Computed values

Compound; Symmetry; Case; measured; Method; Mean atomic volume [Å^3/atom]
HfPtSSe₃; Cm; -; -; r2SCAN+D3(BJ); 22.5
Hf2TaNbS8; P3m1; -; -; rVV10; 21.3
niobium; -; -1% axial strain in the [001] direction; unstrained Nb (Im-3m): volume 18.56 Å³/atom (diffraction); r²SCAN; 18.0
Sr2YRuO6; C2/m; -; -; WC; 13.5
LaPb₂BiO₆; R-3; -; -; PET-OMat-S (machine-learned potential); 17.2
BaCaNH; P63mc; -1.2% uniaxial strain along [0001]; -; PBEsol; 18.6
CoPtPdNi5; P4/mmm; -1% uniaxial strain along [110]; -; EAM (force field); 11.8
V₇Si; I4/mmm; -; -; MACE-MPA-0 (machine-learned potential); 13.1